Calculated properties

| Crystal | Symmetry | System | Theory | Remark | Result | experiment |
|---|---|---|---|---|---|---|
| KBO2 | #167 | - | DFT-r2SCAN | - | formation energy -2.47 eV per atom | formation enthalpy = -981.6 kJ/mol (298.15 K) |
| Dy2TeSe2 | #71 | - | Boltzmann equation in r²SCAN | - | share of the lattice thermal conductivity that is tunnelling between modes at 300 K by the Boltzmann equation in r2SCAN 1.89 %; ratio of the best direction's lattice thermal conductivity to the worst's at 300 K by the Boltzmann equation in r2SCAN 1.80; lattice thermal conductivity in its worst direction at 300 K by the Boltzmann equation in r2SCAN 2.42 W/(m K); mean width of the phonons, as a share of their frequency, in r2SCAN at 300 K 2.2 %; mean lattice thermal conductivity at 300 K by the Boltzmann equation in r2SCAN 3.65 W/(m K) | - |
| ScCo3C | #221 | - | r²SCAN, for the best-conducting or the mean polarisation | above a zero of ε1 at 0.90 eV that is too damped to count | energy of the lowest plasmon for the best-conducting or the mean polarisation 15.89 eV | - |
| beta-NaFeO2-type MgSnN2 | - | - | DFT-HSE06 | - | calculated band gap 2.27 eV | MgSnN2 (alloy, Fm-3m): band gap = 2.3 eV |
| AlTi4N3 | P63/mmc | - | r²SCAN, with independent particles | - | film's extinction coefficient k at 365 nm 2.07; film's refractive index n at 365 nm 1.81 | - |
| Sr2GaIrO6 | #12 | - | Meep, on r²SCAN | - | wire-grid extinction ratio at 365 nm 4.3 dB; wire-grid transmittance at 365 nm 78 % | - |
| Ca3Ac2Si4 | #14 | - | DFT-r2SCAN | - | formation energy -0.69 eV per atom | - |
| BaAgTeF | #129 | - | r²SCAN+rVV10 | - | calculated least direct gap 2.09 eV | - |
| ABW-type RbAlSiO4 | - | - | r²SCAN+rVV10 | - | bulk modulus 51 GPa | - |
| scheelite HfGeO4 | - | - | G0W0 with spin-orbit coupling | - | calculated band gap 6.88 eV | - |
| Zn3TeSe2 | #9 | - | HSEsol, of the electrons alone, at long wavelengths | - | birefringence 0.003; refractive index 2.579 | - |
| chalcopyrite ZnGeP2 | - | - | DFT-r2SCAN | - | lattice thermal conductivity in its best direction at 300 K by the Boltzmann equation in r2SCAN 41.46 W/(m K) | - |
| 8H-ZnS | - | - | r²SCANh | - | calculated least direct gap 3.39 eV; density 4.13 g/cm³; energy above competing phases -619 meV/atom | band gap = 3.83 eV (8H); ZnS (wurtzite, P63mc): density = 4.075 g/cm³ |
| LiLa(CN2)2 | P21/m | - | r²SCAN+rVV10 | - | volume 12.6 Å³ per atom | - |
| FeVO4 | #63 | temperature: 300 | DFT-HSE06 | - | share of the heat-carrying phonons' scattering that is by four-phonon collisions at 300 K by the Boltzmann equation in HSE06 5.1 %; free path beyond which half of the heat is carried at 300 K by the Boltzmann equation in HSE06 30.4 nm | - |
| PoO2 | #225 | - | HSE06, on the structure from r²SCAN+rVV10 | - | electronic permittivity in HSE06 6.99 | - |